First-principles data

HoGa2 (Fd-3m) by MACE-MPA-0 (machine-learned potential) → bulk modulus B 66 GPa
Cs2MgGeS4 (I-42m) by r2SCAN meta-GGA (remark: doubtful) → conduction-band effective mass 0.47 m_0
triclinic SnTiS2Se2 (P-1, triclinic) by rev-vdW-DF2 (remark: doubtful: it relaxed to a cell whose proportions differ from the given one's by over 8%) → atomic volume 22.9 A^3/atom
monoclinic Ca2Sc3Se6 (C2/m, monoclinic) by MACE-MPA-0 (machine-learned potential) → atomic volume 24.8 A^3/atom
orthorhombic Sc3Sb2Se (Immm, orthorhombic) by r2SCAN meta-GGA → formation enthalpy -1.37 eV atom⁻¹
trigonal TiRuNi2Si5 (P3m1, trigonal) by DFT-LDA → DOS near EF (about ±0.2 eV) 0.307 states/eV per atom
tetragonal Ba2Pd4Sn3Bi (P-4m2, tetragonal) by HISS → calculated band gap 0.00 eV
Ba2Fe2OSe2Br2 (I4/mmm) by GGA-PBEsol → net magnetization 0.86 μB/atom
monoclinic MgHg3S2TeSe (Pm, monoclinic) by HSE06 hybrid DFT → calculated band gap 0.44 eV
Cu5Zn4In (P4/mmm), -1.6% uniaxial strain along [110] by r2SCAN+SOC → DOS near EF (about ±0.2 eV) 0.217 states/eV per atom
hexagonal ZrN (P6_3/mmc, hexagonal) by GGA-PBEsol → atomic volume 12.0 A^3/atom [lab value: ZrN (Fm-3m): volume = 11.99 Å³/atom (diffraction)]
Ru6CoAl (Pm-3) by GAM → DOS near EF (about ±0.2 eV) 1.291 states/eV per atom, spin polarization P close to the Fermi level 2.16 %, maximum atom-resolved spin moment 1.954 μB
tetragonal B4P3Bi (I-42m, tetragonal) by HSE06 hybrid DFT → conduction-band effective mass 0.22 m_0
hexagonal YAgAl (P-6m2, hexagonal) by DFT-LDA → calculated band gap 0.00 eV
cubic RhPtAgAl (F-43m, cubic) by GGA-PBEsol → DOS near EF (about ±0.2 eV) 0.646 states/eV per atom, mean carrier speed at the Fermi energy 4.096 10⁵ m/s
trigonal ZrTi2Pt3Si3 (P3m1, trigonal), +1% equibiaxial strain in (0001) by GGA-PBEsol → directionally averaged hole effective mass (harmonic mean) 0.661 m_0, energy difference ΔE with respect to the unstrained lattice 3.224 meV per atom, average of the two in-plane principal stresses (tension taken as positive) 3.057 GPa